First-principles data

Crystal & Space group & Case & observed & Functional & Remark & Result \\
\hline
β-nickel monoaluminide & - & (110) slab, 6.1-Å-thick slab & work function 4.81 eV (CsCl structure (B2), (110) face, photoemission low-energy cutoff) & PBE & - & work function Φ 4.71 eV \\
MgTaNbO$_{6}$ & P-42$_{1}$m, No. 113 & neutral Mg on the Ta site, supercell of 36 atoms & - & HSE06 & - & calculated width of the largest electronic gap close to E$_{F}$ 3.086 eV; calculated E$_{gap}$ (HOMO-LUMO) 0.329 eV; largest atomic spin magnetic moment 0.638 μ_B \\
hcp aluminum & - & (10-10) slab, 7.4-Å-thick slab & Al (Fm-3m): mean surface energy 1.14 J/m² (in ultra high vacuum or helium) & MACE-MPA-0 (machine-learned potential) & - & surface energy per unit area 0.76 J m⁻² \\
KLaHf2O6 & Imm2 & (100) surface, 5.9 Å film & - & HSEsol & - & ionization potential (IP) 6.31 eV \\
GeBi$_{2}$Sb$_{2}$Te$_{7}$ & P-3m1, No. 164 & neutral Te on the Bi site, 36-atom cell, chemical potentials of the pure elements & - & PET-OMat-S (machine-learned potential) & doubtful: it includes the strain energy of another functional's geometry & E$_{form}$ 1.01 eV \\
NbSi$_{3}$C$_{4}$ & P3m1, No. 156 & N dopant on a C site (site 4 of 4), 6.25% N doping & - & PBEsol & - & a 3.119 Å; lattice parameter c 10.63 Å; average distance from the dopant site to its 4 nearest neighbors 1.946 Å; volume change per atom -0.498 % \\
hafnium titanate & I-4m2, No. 119 & - & - & PBE & - & mean atomic volume 13.0 A^3/atom \\
Ni$_{2}$Cu$_{2}$AlIn$_{3}$ & I4mm, No. 107 & - & - & PBE & - & average DOS within approximately ±0.4 eV of the Fermi level 0.276 states/eV per atom; mixing enthalpy with respect to P4/mmm NiCuAl$_{2}$ and P4/mmm NiCuIn$_{2}$ 30.46 meV per atom \\
KLaFeTaO6 & P4mm & neutral O vacancy (site 2 of 4), 30-atom cell & - & PBEsol & not the ground state & average DOS within approximately ±0.4 eV of the Fermi level 0.272 states/eV per atom; spin polarisation in the vicinity of the Fermi level -76.13 %; net spin magnetization integrated over the cell 11.12 μ_B; largest atomic spin magnetic moment 3.395 μ_B \\
GaB$_{5}$Sb$_{2}$As$_{4}$ & Cm, No. 8 & - & - & MACE-MPA-0 (machine-learned potential) & - & longitudinal sound speed in the polycrystalline material 5.580 km/s; transverse sound velocity v$_{t}$ of the polycrystalline aggregate 2.911 km/s; θ$_{D}$ from the mean sound velocity 378.6 K \\
barium carbonate & R3m, No. 160 & (11-20) slab, 8.1-Å-thick slab & - & PBE & - & surface energy per unit area 0.44 J m⁻² \\
diamond cubic silicon & - & neutral F interstitial, supercell of 32 atoms & - & PBEsol & - & largest atomic shift in the host crystal 0.582 Å \\